formula & space group & case & method & remark & ω_max(Γ) [cm⁻¹] & measured \\
\hline
BaPtSe & P63/mmc & - & DFT (PBEsol) & without LO-TO splitting & 127 & - \\
wurtzite CdTe & - & +0.5% [0001] uniaxial strain & sX-LDA & without LO-TO splitting & 148 & unstrained CdTe (F-43m): highest zone-centre phonon 141 cm⁻¹ (Raman scattering) \\
Nb2TaC3 & Immm & - & PET-MAD-S 1.6 (machine-learned potential) & without LO-TO splitting & 585 & - \\
Mn2FeNi & Pmm2 & P = 2 GPa & MACE-MPA-0 (machine-learned potential) & without LO-TO splitting & 254 & - \\
VFeP & P6_3/mmc & - & DFT (PBEsol) & without LO-TO splitting & 394 & - \\
La6Zn4AlSn & I4/mmm & - & SevenNet-l3i5 (machine-learned potential) & without LO-TO splitting & 180 & - \\
L12 CrCo3 & Pm-3m & - & r2SCAN meta-GGA & without LO-TO splitting & 293 & - \\
Ag2HgSnSTe3 & Cm & - & r2SCAN meta-GGA & without LO-TO splitting & 301 & - \\
Cs2KZrOH5 & I4mm & +0.5% [100] uniaxial strain & DFT (PBEsol) & without LO-TO splitting & 1440 & - \\
In3NO3 & R-3m & - & DFT (PBEsol) & without LO-TO splitting & 662 & - \\
La2ScAg & P4mm & - & PET-OMat-S (machine-learned potential) & without LO-TO splitting & 153 & - \\
2H-NbS2 & - & - & rVV10 & without LO-TO splitting & 385 & NbS2 (3-layer polytype, R3m): highest zone-centre phonon 450 cm⁻¹ (Raman spectroscopy) \\